Within SevenNet-0+D3(BJ) (machine-learned potential), Ga2TaNbO8 (space group Cm) is found to have a ΔEf of -2.39 eV atom⁻¹.

L10 TiGa (space group P4/mmm) was studied in DFT-PBEsol, where its ΔEf equals -0.53 eV atom⁻¹.

CoPd3Si8 (space group Cmmm) was studied in hybrid DFT (HSE06), where its calculated bandgap equals 0.00 eV.

LaSb2O4I (space group P4/mmm) was studied in DFT-PBEsol, where its V/N equals 17.8 Å³/atom.

NiTe (space group R-3m) was studied in DFT (LDA), where its lowest Γ-point phonon frequency excluding acoustic modes (imaginary reported as negative) equals 83.96 cm⁻¹.

MnP-type nickel monosilicide (space group Pnma) (-1% [100] uniaxial strain) was studied in DFT (r2SCAN) (remark: without LO-TO splitting), where its maximum zone-center phonon frequency (no LO-TO splitting) equals 413 cm⁻¹. In the lab, NiSi (Pnma) shows a highest zone-centre phonon of 398 cm⁻¹ (film, Raman scattering at room temperature).

akimotoite (magnesium metasilicate) (+3% [0001] uniaxial strain) was studied in DFT (r2SCAN), where its lowest Γ-point phonon frequency excluding acoustic modes (imaginary reported as negative) equals 269.6 cm⁻¹, its isotropic average of the lattice thermal conductivity tensor at 300 K equals 20.85 W/m·K, its κph(300 K) perpendicular to the c axis equals 23.68 W/m·K, its lattice contribution to the c-axis thermal conductivity at 300 K equals 15.20 W/m·K and its average κL at 300 K (isotopically pure) equals 21.20 W/m·K. Experimentally, unstrained MgSiO3 (enstatite, Pbca) has a thermal conductivity of 4.47 W/(m K) (293 K), a thermal conductivity of 4.5 W/(m K) (298 K, average of literature measurements, mostly 20-35 C) and a thermal conductivity of 4.34 W/(m K) (293 K).

Within DFT (r2SCAN), MgScInSi (space group Pmmm) (in the MgScInAl lattice) is found to have a total EPC strength λ of 0.582 and an electron MFP at 300 K of 6.019 nm.

Within SevenNet-0 (machine-learned potential), Ca3AsClBr2 (space group P4/mmm) is found to have a V/N of 29.4 Å³/atom.

ScNaSSe (space group R3m) was studied in GAM, where its ΔEf equals -1.24 eV atom⁻¹.

Within hybrid DFT (HSE06), ordered Cs0.5Rb0.5Mg0.75Cd0.25P (space group Fmm2) is found to have a calculated bandgap of 1.90 eV.

Within hybrid DFT (HSE06), Ni2Ga2Ge (space group P-3m1) is found to have an electronic DOS in a window of about ±0.2 eV centered on the Fermi energy of 0.195 states/eV per atom.

Within hybrid DFT (HSE06), geikielite (MgTiO3) (space group R-3) is found to have a calculated smallest direct gap of 5.324 eV. Measurements on MgTiO3 (R-3) find a band gap of 3.7 eV (298 K).

monoclinic Cu2SiS3 (+1.2% [001] uniaxial strain) was studied in DFT (r2SCAN), where its V/N equals 17.5 Å³/atom.

LaIrCu (space group Imma) was studied in DFT (LDA), where its calculated bandgap equals 0.00 eV.

MgLu2IrO6 (space group R-3) was studied in PBEsol+U, where its electronic DOS in a window of about ±0.2 eV centered on the Fermi energy equals 0.533 states/eV per atom, its spin polarization near EF equals -51.36 % and its max. atomic spin moment ms equals 0.514 μ_B.